SevenNet-0 (machine-learned potential) run on K5NI2 in P4/mmm finished: lowest optical phonon frequency at Γ (imaginary shown as negative) = -49.32 cm^-1
SevenNet-l3i5 (machine-learned potential) run on TaNb2CN2 in Cm (remark: without LO-TO splitting) finished: maximum zone-center phonon frequency (no LO-TO splitting) = 613 cm^-1
PET-MAD-S 1.6 (machine-learned potential) run on SnSi2Ge3 in C2221 finished: G_H = 39.83 GPa, Hill-averaged Young's modulus = 99.82 GPa, maximum phonon frequency at Γ (simulation cell) = 389.2 cm^-1, relative energy E_rel (reference: C222 ordering) = -10.98 meV/atom, ν_VRH = 0.253, estimated Vickers hardness (empirical correlation) = 6.015 GPa
TASK run on Zr2S3Se in P3m1 finished: calculated E_g (direct) = 1.683 eV
r2SCAN meta-GGA run on KLaZr2O6 in Pmm2 finished: conduction-band effective mass = 0.71 mₑ
DFT (PBEsol) run on Ba2CaSn3O9 in Cmmm (remark: doubtful) finished: hole eff. mass (directional harmonic avg.) = 0.977 mₑ
DFT (PBE) run on KAl2TaO6 in P4mm (remark: doubtful: the gap is so narrow that the bands may be inverted) finished: hole eff. mass (directional harmonic avg.) = 1.733 mₑ
PBE+D3(BJ) run on HfS3 in P21/m, -2% uniaxial strain along [001] finished: calculated energy band gap = 1.06 eV [experiment: unstrained HfS3 (P21/m): band gap 1.95 eV]